First-principles data

r2SCAN+D3(BJ) predicts that HfNbTi3C5 (I4mm, tetragonal) has an electronic density of states near the Fermi level (within about 0.4 eV) of 0.209 states/eV per atom. rev-vdW-DF2 predicts that Zr2TiVTe8 (C2/m) has an electronic density of states near the Fermi level (within about 0.4 eV) of 0.524 states/eV per atom, a spin polarization near the Fermi level of 31.25 % and a maximum local spin moment of 1.400 μB. DFT-PBEsol gives the point defect Co_Ni (site 1 of 3) in Pt5Ni3Si8 (Pm, monoclinic) (site fraction 1/6) an electronic density of states near the Fermi level (within about 0.4 eV) of 0.259 states/eV per atom. DFT (r2SCAN) gives the neutral point defect Zr_i in Hf2ZrRh (P4/mmm, tetragonal) (simulation box of 32 atoms) an electronic density of states near the Fermi level (within about 0.4 eV) of 0.894 states/eV per atom. r2SCAN+rVV10 gives Sn3Si3C4Ge2 (Cm) an electronic density of states near the Fermi level (within about 0.4 eV) of 0.122 states/eV per atom. hybrid DFT (HSE06) gives the neutral point defect Ag_Au (site 4 of 5) in PdAu12Ag3 (P4/mmm, tetragonal) (simulation box of 32 atoms) an electronic density of states near the Fermi level (within about 0.4 eV) of 0.250 states/eV per atom. rMS-RPBEl gives the point defect Bi_Sb in Hf6GaSb2 (P-62m, hexagonal) (site fraction 1/6) an electronic density of states near the Fermi level (within about 0.4 eV) of 0.395 states/eV per atom. HSEsol gives vanadium replacing Ta (site 2 of 3) in Ta5Nb2C7 (R-3m, rhombohedral) (20% V substitution) an electronic density of states near the Fermi level (within about 0.4 eV) of 0.285 states/eV per atom. EV93 predicts that Zr3TaS8 (R-3m) has an electronic density of states near the Fermi level (within about 0.4 eV) of 0.334 states/eV per atom. DFT (r2SCAN) predicts that the point defect Ga_Al in RuCu3Al4 (P4/mmm, tetragonal) (site fraction 1/16) has an electronic density of states near the Fermi level (within about 0.4 eV) of 0.328 states/eV per atom. hybrid DFT (HSE06) gives the neutral point defect V_B in Sc3BC3 (P4/mmm, tetragonal) (simulation box of 28 atoms) an electronic density of states near the Fermi level (within about 0.4 eV) of 0.218 states/eV per atom. DFT (LDA) predicts that B2 CoFe has an electronic density of states near the Fermi level (within about 0.4 eV) of 1.056 states/eV per atom, a spin polarization near the Fermi level of -66.19 % and a maximum local spin moment of 2.680 μB. In the lab, it shows an ordered moment of 2.9 μB (for Fe). GAM gives γ-Nb4N3 an electronic density of states near the Fermi level (within about 0.4 eV) of 0.422 states/eV per atom. DFT (r2SCAN) predicts that a neutral Zn-on-In antisite (2-fold site) in Rh2ZnIn5 (P42/m) (32-atom cell) has an electronic density of states near the Fermi level (within about 0.4 eV) of 0.302 states/eV per atom. DFT-PBEsol gives the neutral point defect V_Hf in B33 HfPt (Cmcm, orthorhombic) (simulation box of 24 atoms) an electronic density of states near the Fermi level (within about 0.4 eV) of 0.558 states/eV per atom. TPSS predicts that the neutral point defect Y_i in YPdGa2Al4 (P4/mmm, tetragonal) (simulation box of 32 atoms) has an electronic density of states near the Fermi level (within about 0.4 eV) of 0.347 states/eV per atom. DFT (r2SCAN) predicts that the neutral point defect V_Ru in ScRuFe2C (P4/mmm, tetragonal) (simulation box of 30 atoms) (remark: doubtful) has an electronic density of states near the Fermi level (within about 0.4 eV) of 0.691 states/eV per atom. hybrid DFT (HSE06) predicts that the neutral point defect Ga_i in La2Pd3Ga4Sn (P-4m2, tetragonal) (simulation box of 30 atoms) has an electronic density of states near the Fermi level (within about 0.4 eV) of 0.356 states/eV per atom. DFT (r2SCAN) predicts that the neutral point defect V_Fe in Mn2FeGaC (P4/mmm, tetragonal) (simulation box of 30 atoms) has an electronic density of states near the Fermi level (within about 0.4 eV) of 0.447 states/eV per atom, a spin polarization near the Fermi level of -26.42 %, a total magnetization of the cell of 48.74 μB and a maximum local spin moment of 3.229 μB. MS-B86bl predicts that the neutral point defect Al_Sb in ordered In0.5Al0.5P0.5Sb0.5 (P3m1, trigonal) (simulation box of 36 atoms) has an electronic density of states near the Fermi level (within about 0.4 eV) of 0.120 states/eV per atom. DFT (LDA) predicts that TiTa2Mo6 (P-31m, trigonal) has an electronic density of states near the Fermi level (within about 0.4 eV) of 0.720 states/eV per atom. vdW-DF2 gives C substituting for B in Hf2Ru6B (Fm-3m) (1 in 4) an electronic density of states near the Fermi level (within about 0.4 eV) of 1.191 states/eV per atom. DFT-PBEsol predicts that Mn2AlB2 MAB phase has an electronic density of states near the Fermi level (within about 0.4 eV) of 0.594 states/eV per atom, a spin polarization near the Fermi level of 14.29 % and a maximum local spin moment of 0.343 μB. As measured, it has an ordered moment of 0.71 μB (for Mn, 1.6 K, neutron powder diffraction). vdW-DF3-opt1 gives PdPtAg7 (P-6, hexagonal) an electronic density of states near the Fermi level (within about 0.4 eV) of 0.348 states/eV per atom. rVV10 gives Zn substituting for Cu (next to 6 Cu and 6 Ni) in CoNiCu2 (P-6m2) (6.25% Zn) an electronic density of states near the Fermi level (within about 0.4 eV) of 0.963 states/eV per atom, a spin polarization near the Fermi level of -33.68 %, a total magnetization of the cell of 12.55 μB and a maximum local spin moment of 1.590 μB. DFT (r2SCAN) gives Ba2SrAu (P4/mmm, tetragonal) an electronic density of states near the Fermi level (within about 0.4 eV) of 0.991 states/eV per atom. MVS gives YCu2As2 (P-3m1, trigonal) an electronic density of states near the Fermi level (within about 0.4 eV) of 0.452 states/eV per atom. DFT-PBEsol predicts that the neutral point defect Hg_Sn in Cu2HgSnSe3Te (Cm, monoclinic) (simulation box of 32 atoms) has an electronic density of states near the Fermi level (within about 0.4 eV) of 0.338 states/eV per atom. DFT-PBEsol gives the point defect Sn_Zn in AuCu3Zn4 (P4/mmm, tetragonal) (site fraction 1/16) an electronic density of states near the Fermi level (within about 0.4 eV) of 0.248 states/eV per atom. DFT (r2SCAN) gives a neutral La-on-Rh antisite in LaRh2Cu4 (I4/mmm) (28-atom cell) an electronic density of states near the Fermi level (within about 0.4 eV) of 0.634 states/eV per atom. r2SCAN+rVV10+SOC predicts that the neutral point defect V_Pt (next to 2 Ag and 10 Pt) in Pt13Ag3 (P-6m2, hexagonal) (simulation box of 48 atoms) has an electronic density of states near the Fermi level (within about 0.4 eV) of 0.999 states/eV per atom. DFT (r2SCAN) gives the neutral point defect V_W (site 1 of 2) in Cr2TiW2N5 (P3m1, trigonal) (simulation box of 40 atoms) an electronic density of states near the Fermi level (within about 0.4 eV) of 0.466 states/eV per atom, a spin polarization near the Fermi level of 35.69 %, a total magnetization of the cell of 11.69 μB and a maximum local spin moment of 2.238 μB.